* quaternary Heusler CrFeCoGa (space group F-43m): DFT (r2SCAN) μ_0M_s 0.48 T, P(EF) 71 %; vs experiment: saturation moment per atom 0.5175 μB (cubic quaternary Heusler, LiMgPdSn type, 8 K, magnetisation isotherm)
* tetragonal RbTl₄F₅ (space group I4/m): DFT (r2SCAN) effective mass of holes in the a–b plane 1.1 m_e, hole effective mass along [001] 0.71 m_e
* tetragonal LaIr₂SnAs (space group P4/nmm): DFT (r2SCAN) C11 233 GPa, C12 94.2 GPa, C13 110 GPa, C33 223 GPa, C44 49.0 GPa, C66 53.3 GPa
* NiFe2(PO4)2 (space group P21/c): r²SCAN+U electron effective mass mn* (density of states) 30 m_e, effective density of states in the conduction band at room temperature 4.1e+21 cm^-3, spacing of the two lowest conduction bands in the spin channel of the CBM 0.00 eV, exchange splitting between the conduction band minima of the two spin channels 0.56 eV, density-of-states mass md* for holes 25 m_e, hole effective density of states (Nv) at room temperature 3.1e+21 cm^-3
* tetragonal LiThAsO (space group P4/nmm): DFT (r2SCAN) volume 17.7 Å³/atom
* trigonal TlCrGeCl₆ (space group P312): r²SCAN+U+rVV10 E_f -1.14 eV/atom
* monoclinic Cs₃Y₂NpS₆ (space group C2/m): r²SCAN+rVV10 electron effective mass mn* (density of states) 1.2 m_e, effective density of states in the conduction band at room temperature 3.2e+19 cm^-3, spacing of the two lowest conduction bands in the spin channel of the CBM 0.27 eV, valence-band hole effective mass 10 m_e, density-of-states mass md* for holes 8.5 m_e, hole effective density of states (Nv) at room temperature 6.2e+20 cm^-3
* orthorhombic C₄H₆ClLiN₂ (space group Pca2₁): r²SCAN+rVV10 volume 12.2 Å³/atom; vs experiment: volume 13.21 Å³/atom (170 K, diffraction)
* Ca3HfPt4 (space group P4/mmm): DFT (r2SCAN) width of the energy range where the principal components of Re ε differ in sign 0.00 eV, ⟨ε2^inter⟩ (800–2500 nm) 46
* MgHfB4 (space group Immm): DFT (r2SCAN) Hf-5d N(EF) per eV per Hf atom 0.58, B-2p N(EF) per eV per B atom 0.12
* orthorhombic Sc₆Ru₅Ga (space group Immm): DFT (r2SCAN) theoretical energy gap 0.00 eV
* tetragonal Sc₂CuAg (space group P4/mmm): DFT (r2SCAN) position of the reflectivity dip 490 nm, reflectivity at the bottom of the spectral dip 30 %
* monoclinic MnPd₂Au₆ (space group C2/m): DFT (r2SCAN) average QTAIM atomic volume of Mn 10.8 Å3, average QTAIM atomic volume of Pd 15.8 Å3, average QTAIM atomic volume of Au 17.9 Å3
* tetragonal Zr₂RuPdSb₂ (space group I-42d): DFT (r2SCAN) n(Zr 4d) per atom summed over filled states 3.0, occupied Zr 4d band center relative to the valence band maximum -2.00 eV, n(Ru 4d) per atom summed over filled states 7.5, occupied Ru 4d band center relative to the valence band maximum -1.90 eV, n(Pd 4d) per atom summed over filled states 9.2, occupied Pd 4d band center relative to the valence band maximum -3.94 eV
* TlAc2PaS6 (space group R3): r²SCAN+rVV10 shifted to the HSE06 gap long-wavelength index of refraction 2.38, high-frequency relative permittivity 5.67, refractive index at a wavelength of 589 nm 2.55, optical birefringence (λ → ∞) 0.042, birefringence at 589 nm 0.040, direct absorption onset at α = 1 μm⁻¹ 2.74 eV
* C14H14AgClN4O6 (space group C2/c): r²SCAN+rVV10 average Ag Bader charge 0.65 e, average C Bader charge 0.42 e, average O Bader charge -1.12 e, average N Bader charge -1.31 e, average H Bader charge 0.15 e, average Cl Bader charge 3.30 e